According to PET-OMat-S (machine-learned potential), cubic caesium lead bromide (pressure: 2 GPa) has a V/N of 39.7 Å³/atom. In experiments on CsPbBr3 (Pm-3m) at ambient pressure, the volume is 40.45 Å³/atom (diffraction).
According to GGA-PBEsol, InAl₂GaPAs₃ (No. 6) ((001)-plane biaxial strain: +0.5%) has a V/N of 23.5 Å³/atom.
According to GGA-PBEsol, NaPtGe3 (I4mm) (on the lattice of SrPtGe3) (remark: doubtful) has a DOS within ~0.2 eV of EF of 0.390 states/eV per atom.
According to GGA-PBEsol, La₂Au₃Sb (No. 25) ((001)-plane biaxial strain: -0.5%) has a DOS within ~0.2 eV of EF of 0.538 states/eV per atom.
According to GGA-PBEsol, ordered Mg₀.₅Zn₀.₅O (No. 166) ((0001)-plane biaxial strain: -1.5%) has an out-of-plane strain ε⊥ for the (0001) orientation of 0.941 %.
At the r²SCAN level, K₃LaBr₆ (No. 225) (remark: doubtful) shows a harmonic mean of the directional hole effective masses of 1.989 m₀.
According to PBE+D3, fluorite-type Al₂Cu has a V/N of 15.6 Å³/atom. When Al2Cu (I4/mcm) is measured, the volume is 14.96 Å³/atom (diffraction).
At the revTPSS level, NiTa2O6 (P42/mnm) (spins alternating (001) planes) shows a maximum local spin moment of 1.578 μ_B. In the lab, NiTa2O6 (P42/mnm) shows an ordered moment of 1.93 μB (for Ni, at 2 K, by neutron diffraction, on a powder).
At the GW (G₀W₀@PBE) level, Al3PAsSb (Cm) shows a theoretical energy band gap of 1.62 eV.
At the PET-MAD-S 1.6+D3(BJ) (machine-learned potential) level, AuBiF4 (Cmmm) (remark: without LO-TO splitting) shows a highest Γ-point phonon frequency of 430 cm^-1.
According to MACE-MPA-0 (machine-learned potential), inverse Heusler Mn₂CoSi (No. 216) has a formation enthalpy of -0.40 eV per atom.
At the GGA-PBEsol level, Pb2SSe (P4/mmm) (+3% uniaxial strain along [001], other dimensions held) shows an energy relative to the unstrained structure of 9.200 meV/atom and an applied uniaxial stress (σ > 0 for tension) of 3.522 GPa.
At the GGA-PBE level, HfZrTi2O8 (Cmm2) shows a V/N of 11.8 Å³/atom.
At the HSE06@PBE level, CsKH₆SnO₆ (No. 146) shows a theoretical minimum vertical band gap of 5.527 eV.
At the PET-OMAD-S+D3(BJ) (machine-learned potential) level, ordered RuGe₀.₂₅Si₀.₇₅ (No. 146) shows a V/N of 12.8 Å³/atom.
According to GGA-PBE, CaLaTa₂O₆ (No. 225) has a DOS within ~0.2 eV of EF of 0.346 states/eV per atom, a G_Hill of 32.43 GPa, a modulus of elasticity (Hill average) of 92.05 GPa, an elastic stiffness constant C11 of 371.1 GPa, an elastic stiffness constant C12 of 99.16 GPa and an elastic stiffness constant C44 of 4.70 GPa.
At the GGA-PBE level, AlAsO₄ (aluminum orthoarsenate) (No. 82) ((001)-plane biaxial strain: +0.8%) shows an energy relative to the unstrained structure of 0.221 meV/atom and an average in-plane normal stress (+ tensile, − compressive) of 0.273 GPa.
According to RPBE, CdZnO2 (P3m1) has a theoretical energy band gap of 0.25 eV.
According to GGA-PBEsol, Ta4MoC5 (R-3m) has a formation enthalpy of -0.52 eV per atom.
According to PBE+U, Cs₂RbCoF₆ (No. 2) has a maximum local spin moment of 3.270 μ_B.
According to GGA-PBE, CsCl-type AgZn has a B0 of 91 GPa.
At the MACE-MPA-0 (machine-learned potential) level, CaGa6 (Pm-3m) shows a V/N of 30.7 Å³/atom.
According to r²SCAN, Ti₂Co₂GeSi (No. 174) (uniaxial strain ∥ [0001]: +3%) has a strain averaged over the two transverse directions of -0.905 %.
According to rev-vdW-DF2, WAs (No. 186) has a V/N of 17.4 Å³/atom.